Crystal; Space group; System; Functional; Remark; Result; experiment
Ta3W3N4; P4mm, tetragonal; +1% uniaxial deformation along [110]; DFT-r2SCAN; -; "lattice constant a 3.043 Å; lattice constant c 12.69 Å; density 16.26 g/cm³; mean distance to the nearest neighbour 2.183 Å; shortest distance from N to its first shell of neighbours 2.167 Å; longest distance from N to its first shell of neighbours 2.285 Å"; -
Ag3Sb; Pmm2; -; DFT-PBE; -; volume 20.1 Å³ per atom; volume = 18.69 Å³/atom (diffraction)
β-magnesium arsenide; P-3m1, trigonal; (10-10)-plane biaxial strain: -1%; DFT-PBEsol; doubtful: the k-points may have missed a band edge, or a crossing of bands; calculated band gap 0.83 eV; unstrained Mg3As2 (cubic, Ia-3): band gap = 2.6 eV
WZ aluminum arsenide; -; -; DFT-HSE06; -; calculated smallest direct gap 2.488 eV; AlAs (zincblende, F-43m): smallest direct gap = 3.14 eV (300 K, transmission)
Sn2SSe; Pmn21; -1% uniaxial strain along [001]; vdW-DF-C09; -; calculated band gap 0.67 eV; -
B2 rubidium iodide; -; P = 1 GPa; GW (G0W0 from PBE); -; calculated band gap 5.38 eV; RbI (NaCl structure, Fm-3m) at ambient pressure: band gap = 6.3 eV
FeCo2Ni; Cmmm, orthorhombic; (001)-plane biaxial strain: -1.5%; EAM (force field); -; "energy relative to the unstrained cell 4.626 meV/atom; mean in-plane stress, positive in tension -4.658 GPa"; -
TiSi2GeO8; P-1, triclinic; -; DFT-r2SCAN; -; hole mass (harmonic mean over directions) 1.476 m_e; -
HfReS3Se; P3m1, trigonal; -; DFT (LDA); -; density of states within about 0.2 eV of the Fermi level 0.468 states/eV per atom; -
ordered CdSe0.375Te0.625; Pm, monoclinic; -2.4% uniaxial deformation along [010]; HSE03; -; calculated band gap 0.85 eV; -
SrCaTiMnO6; Pmmm, orthorhombic; (001)-plane biaxial strain: +0.75%; DFT-PBEsol; -; volume 11.1 Å³ per atom; -
Ti2HfCN2; P3m1; -; MACE-MPA-0 (machine-learned potential); -; energy of formation -1.51 eV per atom; -
Ti7NiSi8; Pm; -; PET-OMat-S (machine-learned potential); -; volume 14.6 Å³ per atom; -
ordered Ba0.5Sr0.5TiO3; Fm-3m, cubic; -; DFT (LDA); -; bulk modulus 198 GPa; -
cubic aluminium phosphide; -; (110)-plane biaxial strain: -3%; DFT-PBE; -; lowest optical phonon at the zone centre (negative if imaginary) 441.6 cm⁻¹; -
ScGaMgO4; R3m, rhombohedral; -; SevenNet-l3i5+D3(BJ) (machine-learned potential); -; lowest optical phonon at the zone centre (negative if imaginary) 117.2 cm⁻¹; -
LiBeAs; P4/nmm, tetragonal; -2% uniaxial deformation along [100]; GW (G0W0 from PBE); -; calculated band gap 1.51 eV; -
HfTi3O8; Cm; -; SevenNet-l3i5 (machine-learned potential); -; energy of formation -3.16 eV per atom; -
AuInAl; F-43m, cubic; -; DFT-PBE; -; lowest optical phonon at the zone centre (negative if imaginary) 138.4 cm⁻¹; -
CaPd2P2; I4/mmm, tetragonal; (001)-plane biaxial strain: +2%; PET-OMat-S (machine-learned potential); -; lowest optical phonon at the zone centre (negative if imaginary) 71.71 cm⁻¹; -
Ge2Sb2Se2Te3; Cm, monoclinic; +0.5% uniaxial deformation along [100]; DFT-PBEsol; -; "energy relative to the unstrained cell 0.106 meV/atom; uniaxial stress, positive in tension 0.262 GPa"; -
LiOH; P4/nmm; -; rev-vdW-DF2; doubtful: two programs disagree under rev-vdW-DF2; volume 8.9 Å³ per atom; volume = 9.08 Å³/atom (diffraction)
TiWN; Cm; -2.25% biaxial strain in the (001) plane; PET-OMAD-S (machine-learned potential); -; "energy relative to the unstrained cell 13.60 meV/atom; mean in-plane stress, positive in tension -8.455 GPa"; -
t-tellurium; -; -; GW (G0W0 from PBE); -; calculated band gap 0.45 eV; band gap = 0.34 eV (direct)
B1 zinc sulphide; -; -; DFT-r2SCAN; doubtful: the gap is so narrow that the bands may be crossed or inverted; calculated band gap 0.13 eV; ZnS (phase not stated): band gap = 3.68 eV (300 K)
LaYAl2O6; R32, rhombohedral; -; DFT-PBE; -; calculated band gap 4.58 eV; -
CdZn5S5Se; P3m1, trigonal; (11-20)-plane biaxial strain: -2%; MACE-MPA-0 (machine-learned potential); -; volume 21.3 Å³ per atom; -
NiSbTe4; P2/m, monoclinic; (010)-plane biaxial strain: +0.8%; PBE+D3(BJ); -; "lattice constant a 5.300 Å; lattice constant b 3.971 Å; lattice constant c 7.466 Å; density 7.309 g/cm³; mean distance to the nearest neighbour 2.699 Å; shortest distance from Sb to its first shell of neighbours 3.016 Å"; -
Nb2CrSe4; C2/m, monoclinic; +1% uniaxial deformation along [100]; DFT-PBEsol; doubtful; "longest distance from Nb to its first shell of neighbours 2.894 Å; mean transverse strain -0.258 %"; -
ordered In0.5Ga0.5As; P3m1, trigonal; -; DFT-PBE; doubtful: it includes the strain energy of another functional's geometry; energy of formation -0.24 eV per atom; -
ordered Ge0.5Si2.5N4; Pm, monoclinic; +3% equibiaxial strain in (001), other strain components zero; GFN1-xTB (tight binding); -; "hole mass (harmonic mean over directions) 1.844 m_e; energy relative to the unstrained cell 26.25 meV/atom; mean in-plane stress, positive in tension 11.37 GPa"; -
PbTi2SnS6; P4/mmm, tetragonal; -; rev-vdW-DF2; doubtful; density of states within about 0.2 eV of the Fermi level 0.266 states/eV per atom; -